Nd3ZrSb5 (P63/mcm), compare: mixture
functional: RPBE
remark: 4f levels left out
volume calculated with the RPBE functional: 28.50 Å3/atom
RPBE enthalpy of formation ΔH_f at 0 K: -0.938 eV atom⁻¹

CaLaRh2P2 (Imm2), compare: mixture
functional: RPBE
volume calculated with the RPBE functional: 20.54 Å3/atom
RPBE enthalpy of formation ΔH_f at 0 K: -1.102 eV atom⁻¹

α-lanthanum metaborate, compare: structure
functional: RPBE
volume calculated with the RPBE functional: 11.22 Å3/atom
RPBE enthalpy of formation ΔH_f at 0 K: -2.608 eV atom⁻¹
experiment: volume 10.60 Å³/atom (diffraction)

SrAl4 (I4/mmm), compare: elements
functional: RPBE
volume calculated with the RPBE functional: 23.02 Å3/atom
RPBE enthalpy of formation ΔH_f at 0 K: -0.215 eV atom⁻¹

RbZrCl5 (C2/m), compare: mixture
functional: RPBE
volume calculated with the RPBE functional: 38.21 Å3/atom
RPBE enthalpy of formation ΔH_f at 0 K: -1.870 eV atom⁻¹

Rh4As (Cmmm), compare: mixture
functional: RPBE
volume calculated with the RPBE functional: 15.52 Å3/atom
RPBE enthalpy of formation ΔH_f at 0 K: -0.080 eV atom⁻¹
maximum local magnetic moment (RPBE): 0.00 μB

NaCaScF6 (P3), compare: mixture
functional: RPBE
volume calculated with the RPBE functional: 15.13 Å3/atom
RPBE enthalpy of formation ΔH_f at 0 K: -3.563 eV atom⁻¹

tricobalt boride (Pnma), compare: mixture
functional: RPBE
volume calculated with the RPBE functional: 9.60 Å3/atom
RPBE enthalpy of formation ΔH_f at 0 K: -0.166 eV atom⁻¹
maximum local magnetic moment (RPBE): 1.30 μB
experiment: volume 9.54 Å³/atom (diffraction)

Th3C2As (P-3m1), compare: mixture
functional: RPBE
volume calculated with the RPBE functional: 22.12 Å3/atom
RPBE enthalpy of formation ΔH_f at 0 K: -0.643 eV atom⁻¹

CaNiN (P4/mmm), compare: structure
functional: RPBE
volume calculated with the RPBE functional: 15.66 Å3/atom
RPBE enthalpy of formation ΔH_f at 0 K: -0.517 eV atom⁻¹
experiment: CaNiN (P42/mmc): volume 14.98 Å³/atom (diffraction)

fluorite-type PtGa2 (Fm-3m), compare: mixture
functional: RPBE
volume calculated with the RPBE functional: 18.53 Å3/atom
RPBE enthalpy of formation ΔH_f at 0 K: -0.574 eV atom⁻¹
experiment: volume 17.21 Å³/atom (diffraction)

CuBe2BS4 (I-4), compare: mixture
functional: RPBE
volume calculated with the RPBE functional: 14.83 Å3/atom
RPBE enthalpy of formation ΔH_f at 0 K: -0.597 eV atom⁻¹

CaCdSn (P-62m), compare: structure
functional: RPBE
volume calculated with the RPBE functional: 28.33 Å3/atom
RPBE enthalpy of formation ΔH_f at 0 K: -0.473 eV atom⁻¹

L21 YPd2In, compare: structure
functional: RPBE
volume calculated with the RPBE functional: 20.28 Å3/atom
RPBE enthalpy of formation ΔH_f at 0 K: -0.801 eV atom⁻¹

WCoB (Pnma), compare: mixture
functional: RPBE
volume calculated with the RPBE functional: 10.43 Å3/atom
RPBE enthalpy of formation ΔH_f at 0 K: -0.411 eV atom⁻¹
experiment: volume 10.20 Å³/atom (diffraction)

Ti2AlB2 (P-6m2), compare: mixture
functional: RPBE
volume calculated with the RPBE functional: 12.36 Å3/atom
RPBE enthalpy of formation ΔH_f at 0 K: -0.776 eV atom⁻¹

platinum(II) oxide (P42/mmc), compare: mixture
functional: RPBE
volume calculated with the RPBE functional: 13.58 Å3/atom
RPBE enthalpy of formation ΔH_f at 0 K: -0.124 eV atom⁻¹
experiment: volume 12.34 Å³/atom (diffraction), formation enthalpy -71.2 kJ/mol (298 K)

potassium pentaselenide (Cmcm), compare: mixture
functional: RPBE
volume calculated with the RPBE functional: 33.22 Å3/atom
RPBE enthalpy of formation ΔH_f at 0 K: -0.530 eV atom⁻¹

Li2Sn5 (P4/mbm), compare: mixture
functional: RPBE
volume calculated with the RPBE functional: 24.97 Å3/atom
RPBE enthalpy of formation ΔH_f at 0 K: -0.149 eV atom⁻¹
experiment: volume 23.56 Å³/atom (diffraction)

CsCuCd2Te3 (Ama2), compare: mixture
functional: RPBE
volume calculated with the RPBE functional: 37.65 Å3/atom
RPBE enthalpy of formation ΔH_f at 0 K: -0.523 eV atom⁻¹

cobalt diphosphide (Pnnm), compare: structure
functional: RPBE
volume calculated with the RPBE functional: 13.36 Å3/atom
RPBE enthalpy of formation ΔH_f at 0 K: -0.449 eV atom⁻¹

ZrV2H3 (R-3m), compare: mixture
functional: RPBE
volume calculated with the RPBE functional: 9.88 Å3/atom
RPBE enthalpy of formation ΔH_f at 0 K: -0.240 eV atom⁻¹

LiCu2Si (Fm-3m), compare: elements
functional: RPBE
volume calculated with the RPBE functional: 12.35 Å3/atom
RPBE enthalpy of formation ΔH_f at 0 K: -0.205 eV atom⁻¹
experiment: volume 12.04 Å³/atom (diffraction)

copper monotelluride (F-43m), compare: structure
functional: RPBE
volume calculated with the RPBE functional: 26.63 Å3/atom
RPBE enthalpy of formation ΔH_f at 0 K: -0.029 eV atom⁻¹
experiment: CuTe (Pmmn): volume 22.45 Å³/atom (diffraction), formation enthalpy -23.6 kJ/mol (powder, 298 K, emf)

FeNi2P2 (P-4m2), compare: mixture
functional: RPBE
volume calculated with the RPBE functional: 12.26 Å3/atom
RPBE enthalpy of formation ΔH_f at 0 K: -0.412 eV atom⁻¹

AlGeO(BO3) (Pnma), compare: mixture
functional: RPBE
volume calculated with the RPBE functional: 11.87 Å3/atom
RPBE enthalpy of formation ΔH_f at 0 K: -2.134 eV atom⁻¹